Simulation summary

crystal; symmetry; case; measured; theory; remark; result
Fe2Co2Ni3Pt; Fmmm; -; -; DFT (PBEsol); -; mean bond length at the Pt site for 12-fold coordination 2.521 Å
full-Heusler HfRu2Sn; -; -; -; PET-OMAD-S (machine-learned potential); -; bulk modulus K 205 GPa
HgAlSI; P3m1; -; -; SOGGA; doubtful: differences from other cells or methods may come from unequal k-meshes, smearings or other settings; direction-averaged optical dielectric constant 6.477
MoCoAl2; P4/mmm; -; -; SevenNet-l3i5 (machine-learned potential); "not the ground state; doubtful: it relaxed to a cell whose proportions differ from the given one's by over 8%; without LO-TO splitting"; highest optical phonon frequency at Γ 370 1/cm
SrSnS3; C2/m; -; -; HSEsol; -; "computed E_g^dir 1.429 eV; hole effective mass m_h* harmonically averaged over directions 0.575 m0"
Au4In2Sn3BiSb2; I-42m; -; -; r2SCAN+SOC; -; volume per atom 25.7 Å³ per atom
TaNi5Al4; P4/mmm; -; -; DFT (r2SCAN); -; lowest q = 0 optical phonon frequency ν_opt (minus sign if imaginary) 81.03 1/cm
GaAlP2; R3m; -; -; DFT (PBEsol); -; enthalpy of formation -0.49 eV atom⁻¹
Cu2ZnSiSe2Te2; Fmm2; -; -; DFT (r2SCAN); -; computed E_g^dir 0.454 eV
vacancy-ordered double perovskite cesium hexachlorotellurate(IV); -; -; volume 31.65 Å³/atom (diffraction); DFT (PBEsol); -; volume per atom 31.5 Å³ per atom
orthorhombic barium metagermanate; -; -; -; hybrid DFT (HSE06); -; enthalpy of formation -2.36 eV atom⁻¹
alpha-titanium; -; -2.4% [1-100] uniaxial strain; -; PBEsol+DMFT; -; "long-time d-shell moment in the paramagnet (maximum over sites) 0.146 μB; max. d-shell μ_inst 1.678 μB; ratio of the quasiparticle effective mass to the band mass 1.204"